DFT-PBEsol gives the (010) surface plane of monoclinic ordered In0.5Ga0.5P0.5As0.5 (space group Cm, #8) (8.1 Å thick) a CBM depth below vacuum of 4.04 eV. DFT-r2SCAN gives In substituting for Cd (site 2 of 3) in MgCd3Te4 (space group R3m) (1 in 12) (remark: doubtful: it includes the strain energy of another functional's geometry) a substitution energy of 1.08 eV. SevenNet-l3i5 (machine-learned potential) predicts that trigonal Gd8O8Se3S (space group P-3m1, #164) has a C44 of 55.92 GPa, an ω_max(Γ) of the simulation cell of 468.3 1/cm, a ΔE_mix vs. P-3m1 Gd2O2Se and P-3m1 Gd2O2S of 3.321 meV atom⁻¹, a Poisson's ratio (Voigt–Reuss–Hill average) of 0.293, a longitudinal wave velocity of the polycrystalline aggregate of 4.713 km/s and a polycrystalline transverse sound velocity of 2.552 km/s. DFT-PBE predicts that orthorhombic ordered SrBiO2Br0.5Cl0.5 (space group Amm2, #38) has a mean atomic volume of 21.6 Å³/atom. DFT (LDA) gives tetragonal Sr2HfSnO6 (space group I4/m, #87) a mean atomic volume of 13.0 Å³/atom. DFT-PBEsol predicts that the neutral V_H defect in cubic LaH2 (48-atom simulation cell) has a DOS near EF (about ±0.4 eV) of 0.347 states/eV per atom. PBE+D3(BJ) predicts that a freestanding sheet of triclinic NbMoWS6 (space group P1, #1) (number of layers: 1) has a cleavage energy of 0.61 J/m². DFT-PBEsol gives Li5Mg (space group P-6m2) a mean atomic volume of 20.6 Å³/atom. PBE+D3(BJ) predicts that the neutral V_S defect (next to 3 Mo) in hexagonal TiMoS4 (space group P-6m2, #187) (24-atom simulation cell) has a DOS near EF (about ±0.4 eV) of 0.322 states/eV per atom. rev-vdW-DF2 gives a sheet of BiSbSeTe2 (space group P21/m) (1 layer) a calculated band gap of 0.81 eV. r2SCAN+D4 predicts that the (110) surface of MgZnO2 (space group P4/mmm) (12.7 Å film) has a CBM depth below vacuum of 2.63 eV. DFT-PBEsol gives hexagonal Rh (space group P63/mmc, #194) a DOS near EF (about ±0.4 eV) of 1.435 states/eV per atom. DFT-PBE predicts that the (11-20) surface plane of NiAs-type LaI (8.0 Å thick) has a surface formation energy of 0.55 J/m². DFT-PBEsol predicts that a (100)-oriented slab of ordered In0.5Ga0.5As (film thickness ca. 12 Å, Miller–Bravais indices {11-20} in the hexagonal parent, P substitution at the outermost As positions) has a CBM depth below vacuum of 4.17 eV. DFT-r2SCAN predicts that the Ba_Rb defect in cubic RbAu (space group Pm-3m, #221) (6.25% Ba doping) has a lattice constant a of 4.090 Å, a mean dopant-site bond length (CN = 8) of 3.339 Å and an atomic volume change ΔΩ/Ω0 of -0.676 %. DFT-PBEsol gives the neutral Cd_Cr defect in spinel CdCr2Se4 (28-atom simulation cell) a calculated E_gap (HOMO-LUMO) of 0.000 eV. PET-OMAD-S+D3(BJ) (machine-learned potential) gives a freestanding sheet of monoclinic WMo2S2Se4 (space group Cm, #8) (number of layers: 1) a cleavage energy of 0.87 J/m². DFT-PBEsol gives the neutral V_Cl defect in anhydrite-type NaO4Cl (36-atom simulation cell, with respect to the elemental phases) an energy of formation of 2.04 eV. LAK gives Ga substituting for Sn in SnGe5 (space group P3m1) (1 in 4) (remark: doubtful: it includes the strain energy of another functional's geometry) a substitution energy of -0.27 eV. DFT-r2SCAN predicts that ZrTiGe2O8 (space group Immm) has a mean atomic volume of 10.5 Å³/atom. PET-OMAD-S (machine-learned potential) predicts that the (010) surface of Ta3CN2 (space group Amm2) (18.5 Å film) has a surface formation energy of 3.22 J/m². DFT (LDA) gives the (001) surface plane of rocksalt NbC (13.3 Å thick) an E_vac − EF of 4.03 eV. In the lab, NbC (Fm-3m) shows a work function of 4.1 eV. DFT-PBEsol predicts that the (100) surface plane of tetragonal SnSi2Ge3 (space group I-4m2, #119) (H-terminated 8.1 Å slab) has a surface energy referenced to the bulk and molecular H2 of 0.289 J/m². DFT-r2SCAN gives the neutral Mn_Pd defect (site 1 of 2) in orthorhombic MnPd2 (space group Pnma, #62) (24-atom simulation cell) a mean radial displacement of the defect's first coordination shell (positive outward) of -0.003 Å and a maximum host-atom displacement of 0.125 Å. DFT (LDA) gives trigonal HfTi2N3 (space group P-3m1, #164) a DOS near EF (about ±0.4 eV) of 0.357 states/eV per atom. PET-OMat-S+D3(BJ) (machine-learned potential) gives rhombohedral Ca2NI (space group R-3m, #166) a mean atomic volume of 22.2 Å³/atom. DFT-PBE predicts that tetragonal Ba4H3FCl4 (space group I-42m, #121) has a ΔHf of -2.03 eV per atom. DFT (LDA) predicts that the (010) surface plane of orthorhombic NbWO4 (space group Cmmm, #65) (10.5 Å thick) has a calculated band gap of 0.00 eV. PET-OMat-S (machine-learned potential) gives In substituting for Sn in Pb2TiSnO6 (space group P4mm) (1 in 4) a substitution energy of 0.66 eV. DFT-PBEsol predicts that a (001)-oriented slab of CaSi (approximately 10 Å thick) (remark: doubtful) has a DOS near EF (about ±0.2 eV) of 0.253 states/eV per atom. r2SCAN+D4 gives a freestanding sheet of rhombohedral ordered GaTe0.5Se0.5 (space group R3m, #160) (number of layers: 1) (remark: doubtful) a CBM depth below vacuum of 3.61 eV. rev-vdW-DF2 predicts that PbC2O4 (space group P-1) has a lattice constant a of 5.535 Å, a b of 5.668 Å and a c-axis length of 6.842 Å.